First-principles data

Calculations on K4H3I (Pm-3m) with HSE06 yield a theoretical band gap Eg of 4.0 eV. With PBEsol, we obtain for rock-salt BaSe (Fm-3m) (+1.5% biaxial strain in the (001) plane) a theoretical band gap Eg of 1.8 eV. Experimentally, unstrained BaSe (NaCl type, Fm-3m) has a band gap of 3.42 eV (single crystal, 2 K, indirect, X conduction band to Γ valence band). Calculations on Ca3PCl3 (#221) with HSE06@PBE yield a theoretical band gap Eg of 2.9 eV. Calculations on GaAlN2 (#156) (+2.4% (0001) biaxial strain) with HSE06@PBE yield a theoretical band gap Eg of 3.8 eV. Calculations on MgZnO2 (#160) with PBE+D3 yield a theoretical band gap Eg of 1.7 eV. Experimentally, MgZnO2 (alloy, P63mc) has a band gap of 4.5 eV (film). Calculations on Mg2Si (magnesium silicide) (#225) with HSE06 yield a theoretical band gap Eg of 0.6 eV. In experiments on it, the band gap is 0.77 eV (antifluorite, 0 K, indirect). Calculations on MgC2 (I4/mmm) with HSE06@PBE yield a theoretical band gap Eg of 2.8 eV. With PBEsol, we obtain for wurtzite zinc telluride (#186) a theoretical band gap Eg of 1.3 eV. Experiment gives ZnTe (P63mc) a band gap of 2.3 eV (nanostructure, micro-photoluminescence of single nanowires at room temperature). Calculations on Ga2PSb (#156) with r²SCAN+D4 yield a theoretical band gap Eg of 0.0 eV. Calculations on LaNiBN (#129) with HSE06 yield a theoretical band gap Eg of 0.0 eV. As measured, LaNiBN (P4/nmm) has a band gap of 0 eV (a metal, no gap). Calculations on 2H-silicon carbide (#186) (external pressure of 3 GPa) with rSCAN yield a theoretical band gap Eg of 2.7 eV. As measured, SiC (2H, P63mc) at ambient pressure has a band gap of 3.2 eV. With WC, we obtain for RuIr (#187) (constrained to the LiIr lattice) a theoretical band gap Eg of 0.0 eV. Calculations on diamond cubic silicon (#227) (external pressure of 6 GPa) with HSE06 yield a theoretical band gap Eg of 1.1 eV. Experiment gives Si (adamantine, Fd-3m) at ambient pressure a band gap of 1.12 eV (300 K). Calculations on InAlP2 (#156) with GW (G0W0@PBE) yield a theoretical band gap Eg of 2.1 eV. Experimentally, In0.5Al0.5P (zincblende random alloy, F-43m) has a smallest direct gap of 2.6 eV (film, low-temperature optical absorption). Calculations on MgAl2O4 spinel (Fd-3m) (-2% uniaxial strain along [001]) with HSE06@PBE yield a theoretical band gap Eg of 7.1 eV. Calculations on rock-salt cesium iodide with PBEsol0 yield a theoretical band gap Eg of 5.6 eV. Experiment gives CsI (Pm-3m) a band gap of 6.2 eV.